DFT results

Formula, Space group, Method, Result, experiment
CaInVF6, P312, r2SCAN+U, gap slope with pressure -115 meV/GPa; theoretical gap slope with log volume 3.11 eV; theoretical least direct gap slope with log volume 3.12 eV; log moment slope with log volume 0.01; hydrostatic bulk modulus 27.1 GPa, -
orthorhombic-I HfO2, Pbca, DFT (r2SCAN), gap slope with pressure 18.9 meV/GPa; theoretical gap slope with log volume -4.53 eV; theoretical least direct gap slope with log volume -3.07 eV; hydrostatic bulk modulus 240 GPa, "bulk modulus = 220 GPa (at room temperature, by x-ray diffraction under pressure)"